First-principles data

## antiperovskite Ti3InC in Pm-3m
rev-vdW-DF2 results
volume: 15.2 Å3/atom

## B1 lead sulfide, at a pressure of 4 GPa
LAK results
volume: 26.6 Å3/atom
measured: PbS (Fm-3m) at ambient pressure: volume 25.86 Å³/atom (120 K, diffraction)

## Ti3AlC in Pm-3m
DFT-PBEsol results
volume: 14.2 Å3/atom

## hcp titanium
SCAN results
volume: 17.1 Å3/atom
measured: volume 17.66 Å³/atom (diffraction)

## B6 Ta1 Ti2 in R-3m, no. 166
DFT-PBE results
volume: 8.8 Å3/atom

## ZrPtGe in F-43m, at 12 GPa
DFT (LDA) results
volume: 17.6 Å3/atom
measured: ZrPtGe (Pnma) at ambient pressure: volume 16.91 Å³/atom (295 K, diffraction)

## iridium oxide (IrO2) in P42/mnm, no. 136, biaxially strained by -1.2% in the (001) plane
DFT-PBEsol results
volume: 10.3 Å3/atom
measured: unstrained IrO2 (P42/mnm): volume 10.68 Å³/atom (diffraction)

## ε-hafnium dihydride
PET-OMAD-S (machine-learned potential) results
volume: 8.5 Å3/atom
measured: volume 8.77 Å³/atom (diffraction)

## zinc-blende cadmium sulfide
PET-OMAD-S (machine-learned potential) results
volume: 24.7 Å3/atom
measured: volume 24.81 Å³/atom (diffraction)

## Al2 Cu1 Ni1 in P4/mmm, no. 123
DFT (r2SCAN) results
volume: 12.3 Å3/atom

## Be2 Ge1 in Fm-3m, no. 225
DFT-PBE results
volume: 13.0 Å3/atom

## Heusler ScAu2Al
DFT-PBEsol results
volume: 17.2 Å3/atom

## NbMoCo6 in P-6m2
MACE-MPA-0 (machine-learned potential) results
volume: 11.9 Å3/atom

## bcc sodium
DFT (r2SCAN) results
volume: 37.7 Å3/atom
measured: volume 37.71 Å³/atom (5 K, diffraction)

## BeO in P42/mnm
DFT-PBEsol results
volume: 7.1 Å3/atom
measured: volume 6.97 Å³/atom (diffraction)

## Al1 Ga1 P2 in P3m1, no. 156, at a pressure of 2 GPa
DFT-PBEsol results
volume: 19.8 Å3/atom

## lead chloride (PbCl2) in Fm-3m, no. 225
DFT-PBE results
volume: 29.3 Å3/atom
measured: PbCl2 (Pnma): volume 25.91 Å³/atom (diffraction)

## C1 Mo1 W1 in I41md, no. 109
DFT (r2SCAN) results
volume: 12.3 Å3/atom

## C2 Si1 Sn1 in P-4m2, no. 115
DFT-PBE results
volume: 13.2 Å3/atom

## rock-salt CdTe in Fm-3m
DFT-PBE results
volume: 29.1 Å3/atom
measured: CdTe (F-43m): volume 34.01 Å³/atom (diffraction)

## body-centered cubic lithium, biaxially strained by -2.25% in the (111) plane
PET-OMat-S (machine-learned potential) results
volume: 19.5 Å3/atom
measured: unstrained Li (Im-3m): volume 21.63 Å³/atom (293 K, diffraction)

## cubic lutetium dihydride, biaxially strained by +1.5% in the (001) plane
DFT (r2SCAN) results
volume: 10.6 Å3/atom
measured: unstrained LuH2 (Fm-3m): volume 10.62 Å³/atom (diffraction)

## Al1 As4 Ga2 In1 in P-4m2, no. 115
GFN1-xTB (tight binding) results
volume: 23.9 Å3/atom

## niobium phosphide (NbP) in Cmcm, no. 63
DFT-PBE results
volume: 15.5 Å3/atom